Simulation summary

1. HfPtSSe3 (Pm), sheet, 1 layer: HSEsol calculated E$_{gap}$ 1.20 eV
2. HgGeSb2 (R3m): LDA calculated E$_{gap}$ 0.00 eV
3. ordered Mg$_{0.25}$Zn$_{0.75}$O (#38): LDA calculated E$_{gap}$ 1.15 eV; vs measured: Mg0.25Zn0.75O (alloy, wurtzite, P63mc): band gap 3.8 eV (film, 300 K, optical absorption)
4. HgGa2Se4 (C2): PBE0@PBE calculated E$_{gap}$ 2.49 eV; vs measured: HgGa2Se4 (I-4): band gap 1.95 eV
5. Sb4SeTe5 (P2/m), sheet, 1 layer: LDA calculated E$_{gap}$ 0.64 eV
6. Cu1 S3 Ta1 (#62), (001) slab, 11.7 Å film: PBEsol calculated E$_{gap}$ 0.35 eV; vs measured: bulk Cu1 S3 Ta1 (Pnma): band gap 1.24 eV (photoluminescence)
7. Br1 Cl2 Cs1 Pb1 (#123): PBEsol0 calculated E$_{gap}$ 2.72 eV; vs measured: Br1 Cl2 Cs1 Pb1 (alloy, Pnma): band gap 2.88 eV
8. B1 F4 In1 Te1 (#216), (110) slab, 13.6 Å film: PBE (remark: doubtful: the cells may differ in a second way, such as a distortion that only some of them made, so their differences needn't come from the stated change) calculated E$_{gap}$ 0.00 eV
9. silicon dioxide (SiO$_{2}$) (#180): HSE06 calculated E$_{gap}$ 7.45 eV; vs measured: SiO2 (α-quartz, P3121): band gap 8.9 eV
10. C1 Ge1 Si4 (#156), (11$\bar{2}$0) slab, 3.6 Å film: PBE calculated E$_{gap}$ 0.54 eV
11. In2 N5 Sc2 Y1 (#44), (010) slab, 9.2 Å film: PBEsol0 calculated E$_{gap}$ 2.66 eV
12. germanium oxide (GeO$_{2}$), (001)-oriented film, about 9 Å thick, with S for the outermost O: PBE calculated E$_{gap}$ 1.50 eV